Within HSE06, Al2CaP2 (space group P63/mmc, no. 194) is found to have a computed band gap of 0.9 eV.
AcNb2O8Y (space group I-4, no. 82) was studied in HSE06, where its computed band gap equals 5.5 eV.
sodium lanthanum titanate (NaLaTi2O6) (space group I-42m, no. 121) was studied in HSE06, where its computed band gap equals 3.6 eV.
B2Ir2La (space group Fddd, no. 70) was studied in PBE, where its computed band gap equals 0.0 eV.
La2GeBr2 (space group R-3m) was studied in HSE06, where its computed band gap equals 0.7 eV.
CdNa2O2 (space group Pna21, no. 33) was studied in HSE06, where its computed band gap equals 1.9 eV.
Ir7Si6Ta4 (space group Im-3m, no. 229) was studied in PBE, where its computed band gap equals 0.0 eV.
Within DD-RSH-CAM with spin-orbit coupling, Mg5Pb2Se7 (space group R-3m, no. 166) is found to have a computed band gap of 1.5 eV.
Within HSE06, FeO3Zn2 (space group Cmc21, no. 36) is found to have a computed band gap of 0.8 eV.
Ge2MgSe3 (space group P-3m1, no. 164) was studied in DD-RSH-CAM with spin-orbit coupling, where its computed band gap equals 0.7 eV.
potassium orthotungstate (K2WO4) (space group Fd-3m, no. 227) was studied in HSE06, where its computed band gap equals 6.5 eV.
Within HSE06, BaCaCdP2 (space group Cmc21, no. 36) is found to have a computed band gap of 1.6 eV.
Within HSE06, K2Ag2SnS4 (space group Fddd) is found to have a computed band gap of 2.6 eV. When K2Ag2SnS4 (orthorhombic) is measured, the band gap is 2.66 eV.
Within HSE06, stannous selenide (SnSe) (space group P-3m1, no. 164) is found to have a computed band gap of 0.0 eV. When SnSe (phase not stated) is measured, the band gap is 0.9 eV (indirect, bulk).
Within DD-r2SCANH with spin-orbit coupling, La3NaO6Zn (space group R-3c, no. 167) is found to have a computed band gap of 5.9 eV.
Within HSE06, Ba2Si (space group Pnma) is found to have a computed band gap of 0.3 eV.
Ca2LaPTe2 (space group P-3m1, no. 164) was studied in HSE06, where its computed band gap equals 1.4 eV.
Within HSE06, Rh2O3(II)-type Fe2O3 (space group Pbcn) is found to have a computed band gap of 3.1 eV. Experimentally, Fe2O3 (α, R-3c) has a band gap of 2.2 eV (pure).
CsGaSe3 (space group P21/c) was studied in r2SCAN, where its computed band gap equals 2.1 eV. As measured, it has an optical gap of 2.17 eV (at an unstated temperature, by diffuse reflectance, on a powder).
Within HSE06, KBaMg3As3 (space group Pmmn) is found to have a computed band gap of 1.1 eV.
BeF5Sb (space group P1, no. 1) was studied in r2SCAN+rVV10, where its computed band gap equals 5.2 eV.
Within DD-r2SCANH with spin-orbit coupling, Sr2Sb2O2S3 (space group P-1) is found to have a computed band gap of 2.3 eV. In the lab, Sr2Sb2O2S3 (P21/c) shows a band gap of 2.44 eV (powder, diffuse reflectance).
Within r2SCAN, YHfHgGa2 (space group Pmc21) (no spin) is found to have a computed band gap of 0.0 eV.
Within HSE06, Cs2KMg3P3 (space group P-62m) is found to have a computed band gap of 1.5 eV.
LiTcO4 (space group Fd-3m) was studied in HSE06, where its computed band gap equals 4.7 eV.
Ba2CaMoO6 (space group I4/m, no. 87) was studied in HSE06, where its computed band gap equals 3.6 eV.
CsCuSO4 (space group F-43m) was studied in r2SCAN, where its computed band gap equals 2.3 eV.
Within HSE06, FLi4N (space group R-3m, no. 166) is found to have a computed band gap of 1.9 eV.
Within HSE06, GeO4Ru (space group I41md, no. 109) is found to have a computed band gap of 2.0 eV.
Ba2F3O3V (space group Cm, no. 8) was studied in HSE06, where its computed band gap equals 4.5 eV.
monoclinic double perovskite NbO6SmSr2 was studied in GW (G0W0 from r2SCAN) (remark: 4f levels left out), where its computed band gap equals 5.3 eV.
K2SrTa2O7 (space group I4/mmm) was studied in HSE06, where its computed band gap equals 3.6 eV. When it is measured, the band gap is 3.8 eV (powder, diffuse reflectance).